Simulation summary

## Pb2ZrHfO6 in R3m, +0.8% uniaxial deformation along [0001]
WC results
harmonic mean of the directional hole effective masses: 0.894 m0

## ZrVS4 in P-6m2, keeping the ZrMoS4 lattice
PBE+D3(BJ) results
largest atomic spin magnetic moment: 0.837 μ_B

## B2Al2P3As in Amm2
DFT-PBEsol results
longitudinal acoustic velocity (polycrystalline average): 8.108 km/s
transverse acoustic velocity vT in polycrystalline form: 4.765 km/s
ΘD (elastic): 620.6 K

## ReMoO5 in Cc
DFT-PBE results
unit-cell edge length a: 12.76 Å
unit cell dimension b: 4.867 Å
unit-cell edge length c: 5.458 Å
volumetric mass density: 7.238 g/cm3
mean nearest-neighbour distance: 1.894 Å
angle β between the conventional lattice vectors a and c: 101.4 degrees

## NiAgAl3 in P3m1
r2SCAN+rVV10 results
mean density of states in a window of roughly ±0.4 eV centred on EF: 0.209 states/eV per atom

## AlN, biaxially strained by +1.5% in the (0001) plane
DFT-r2SCAN results
strain energy Es: 6.892 meV atom⁻¹
⟨σ∥⟩ (tension positive): 6.896 GPa

## Mg2TiSiO6 in R3, -3.6% uniaxial deformation along [0001]
DFT-PBEsol results
harmonic mean of the directional hole effective masses: 1.211 m0
strain energy Es: 10.64 meV atom⁻¹
axial stress under uniaxial loading (tensile positive): -9.609 GPa

## Ti8Si5Ge3 in P2/m, +1% uniaxial strain along [001]
DFT-PBEsol results
mean density of states in a window of roughly ±0.4 eV centred on EF: 0.575 states/eV per atom
strain energy Es: 0.592 meV atom⁻¹
axial stress under uniaxial loading (tensile positive): 1.523 GPa

## PbZnSSe in R3m
r2SCAN+SOC results
conduction-band effective mass: 0.53 m0

## PtCoNi2Si4 in Pm, -1.6% uniaxial deformation along [010]
DFT-PBEsol results
maximum distance from Si to its first-shell neighbors: 2.581 Å
mean lateral strain ε_lat: 0.696 %

## pilsenite (Bi4Te3)
PET-OMat-S (machine-learned potential) results
average volume per atom: 36 Å3/atom
experimental value: volume = 34.22 Å³/atom (diffraction)

## Ba2AlNbO6 in Fm-3m
DFT-PBE results
average volume per atom: 13 Å3/atom

## rock-salt MgS in Fm-3m
DFT-PBE results
Poisson's ratio (Hill): 0.217
longitudinal acoustic velocity (polycrystalline average): 7.414 km/s
transverse acoustic velocity vT in polycrystalline form: 4.459 km/s
ΘD (elastic): 562.0 K

## β-Ga2O3 in C2/m, +1.5% uniaxial strain along [100]
GFN1-xTB (tight binding) results
strain energy Es: 0.820 meV atom⁻¹
axial stress under uniaxial loading (tensile positive): 1.439 GPa

## CaTaO3 in Pm-3m
DFT-PBE results
formation energy: -2.8 eV/atom

## Sc2InGaN4 in Pmmm
PET-OMat-S (machine-learned potential) results
wavenumber of the lowest-lying optical phonon at the Brillouin zone centre (negative if imaginary): -60.10 cm-1